First-principles data

Calculations on Ba3CoV2O9 [P-3m1] with PET-OMat-S (machine-learned potential) yield a shear modulus (Hill average) of 68.29 GPa, a Young's modulus (Hill average) of 173.8 GPa, an elastic constant C11 of 242.2 GPa, an elastic constant C12 of 79.98 GPa, an elastic constant C13 of 60.27 GPa and an elastic constant C33 of 261.6 GPa.
With DFT-PBEsol, we obtain for PbSn4MgSe6 [P2/m] a computed band gap of 0.00 eV.
With PBEsol+D3, we obtain for β-tridymite SiO2 [P63/mmc] (+2.25% shear strain between [11-20] and [0001]) a mean electron mass of 2.30 m_e. As measured, SiO2 (amorphous) has an electron mass of 0.5 m_e (film, tunnelling effective mass, thermally grown thin oxide, Fowler-Nordheim tunnelling).
With DD-RSH-CAM, we obtain for C18H10Cl2O2Se2 [P-1] (at 1 GPa) a computed smallest direct gap of 2.567 eV.
With DFT-r2SCAN, we obtain for B5AlN4Sb2 [R3] a volume of 11.0 Å³/atom.
Calculations on Ti3S4Te2 [P-3m1] with DFT (LDA) yield a density of states within about 0.2 eV of the Fermi level of 0.403 states/eV per atom.
Calculations on CF2OS [P21/c] (biaxially strained by -0.75% in the (010) plane) with r2SCAN+D3(BJ) yield a mean electron mass of 3.26 m_e.
With PET-OMAD-S (machine-learned potential), we obtain for Au3Pt4Si [P4/mmm] (pressurized to 9 GPa) a volume of 14.8 Å³/atom.
With DFT-PBEsol, we obtain for naquite (FeSi) a longitudinal speed of sound in a polycrystal of 8.205 km/s, a transverse speed of sound in a polycrystal of 4.798 km/s and an elastic Debye temperature of 719.4 K. When it is measured, the Debye temperature is 520 K.
Calculations on Ag7Tl [Fm-3m] with DFT-PBEsol yield a volume of 17.5 Å³/atom.
With optB86b-vdW+U, we obtain for cubic double perovskite Sr2CrReO6 (remark: doubtful) a net moment of 0.10 μB/atom. In experiments on Sr2CrReO6 (Fm-3m), the saturation moment per atom is 0.129 μB (film, magnetometry).
Calculations on SnZn3S2Se2 [Cmm2] with DFT-PBEsol (remark: doubtful) yield a transverse speed of sound in a polycrystal of 1.917 km/s and an elastic Debye temperature of 226.6 K.